First-principles data

According to r2SCAN+rVV10, the LaCu2Si2(100) surface (I4/mmm, tetragonal) (4.1 Å thick layer) has a work function of 3.8 eV. According to LDA, a freestanding sheet of NbSSe (R3m, rhombohedral) (thickness 1 layer) (remark: doubtful) has a work function of 6.0 eV. At the PBEsol level, the TiMoN(110) surface (I41md, tetragonal) (4.4 Å thick layer) shows a work function of 3.7 eV. According to LDA, a vanadium-on-Fe substitution in a sheet of FeCoO4 (1-in-6 replacement) (remark: doubtful) has a work function of 7.7 eV. According to PBE, the ScNbSiGe(010) surface (Pmc21, orthorhombic) (15.5 Å thick layer) has a work function of 4.1 eV. According to PBE, the HfZr3O8(001) surface (Immm, orthorhombic) (3.5 Å thick layer) has a work function of 5.7 eV. At the PBE level, the (010) surface of Nb2AsP (Imm2) (6.9 Å film) shows a work function of 4.6 eV. According to PBEsol, the Hf2CoAuSn2(11-20) surface (R3m, rhombohedral) (8.8 Å thick layer) has a work function of 4.4 eV. At the r2SCAN+rVV10 level, the r-TiAl2(001) surface (12.2 Å thick layer) shows a work function of 4.4 eV. At the PBE level, the TiVW2N2(100) surface (Imm2, orthorhombic) (4.2 Å thick layer) shows a work function of 3.8 eV. At the r2SCAN level, a (100)-cut slab of Ni2MnGa (~8 Å thick ({110} of the parent tetragonal lattice)) shows a work function of 4.5 eV. According to PBEsol, the Ti2BC(100) surface (P21/m, monoclinic) (8.7 Å thick layer) has a work function of 3.2 eV. According to r2SCAN, the (0001) surface of elemental thallium (Tl) (P63/mmc, hexagonal) (5.6 Å thick layer) has a work function of 3.8 eV. Experiment gives Tl (P63/mmc) a work function of 3.84 eV (compiled value for the polycrystalline element). At the PBEsol level, the (100) surface of Ag2CuSn (Pmn21) (6.9 Å film) shows a work function of 4.6 eV. At the PBE level, a (100)-cut slab of HfZrSi2 (thickness ≈ 11 Å, indices referred to the ordered cell) shows a work function of 3.6 eV. According to LDA, a freestanding sheet of HfTaSe4 (P2/m, monoclinic) (thickness 1 layer) has a work function of 5.2 eV.